Simulation summary

cubic Na2MoO4, ion: Na, by: vacancy, directions: 3 | r²SCAN (on a learned potential's structures, which DFT didn't relax again where its forces were small, with any size correction from that potential's own relaxations) | migration barrier for Na by vacancies in all three directions 0.53 eV
calcium ferrite-type CaAl2O4 (space group Pnma) | NEVPT2 | energy of Cr³⁺'s ⁴T2 band 2.31 eV | energy of Cr³⁺'s ⁴T1(F) band 3.35 eV
CsPb4LaF12 (space group C2/m, No. 12), metal: Li | r²SCAN | reduction limit against Li 2.51 V | capacity for Li of the first step of reduction 161 mAh/g
AlSb with 40% AlAs, doped with 10^19 cm⁻³ Be, grown at 800 °C with anion share 0.5 | r²SCAN | log10 of the holes per cm³ 19.00 | log10 of the solubility per cm³ 19.62 | supersaturation -0.269 eV
LiLuO2 (space group Pnma, No. 62) | r²SCAN | volume 11.8 Å³ per atom
MnFeCo4Ge2 (space group Amm2) | r²SCAN | largest atomic moment 3.32 μB | magnetisation 1.38 T | size of the spin polarisation at Fermi level 99 % | lead of parallel spins over the best other order 134 meV per magnetic atom
double perovskite LiLa2NbO6 | the study of doping limits (r²SCAN, against HSE06's band edges) | p-type doping limit above the valence-band top 1.76 eV | n-type doping limit below the conduction-band bottom 0.76 eV
ScMg2 (space group P4/nmm, No. 129) | r²SCAN | computed band gap 0.00 eV
BaPt (space group P63/mmc) | r²SCAN | formation energy -0.90 eV per atom
ZrSnS3 (space group Pnma, No. 62) | HSE | computed least direct gap 1.52 eV; vs expt.: band gap = 1.21 eV (powder, optical measurement)
Cd4SF6 (space group Fd-3m, No. 227) | r²SCAN | computed least direct gap 2.99 eV
Cs2TiO3 (space group Cmcm, No. 63) | r²SCAN+rVV10 | electron effective mass 1.38 electron masses
AgZnF5 (space group P-1, No. 2) | HSE | computed least direct gap 2.38 eV
NV⁻ center in 3C-SiC with C at a back site under (−1.7, −0.3, 0)% strain | PBE spin-spin tensor | zero-field splitting D 2161 MHz | rhombic splitting E 456 MHz
Cs3CaH5 (space group P4/mmm, No. 123) | r²SCAN | magnetic moment 0.00 μB per atom
carbon in +1%-strained Al36Ga12N48 | HSE (32% exact exchange) | energy over the unstrained binaries 6 meV per cation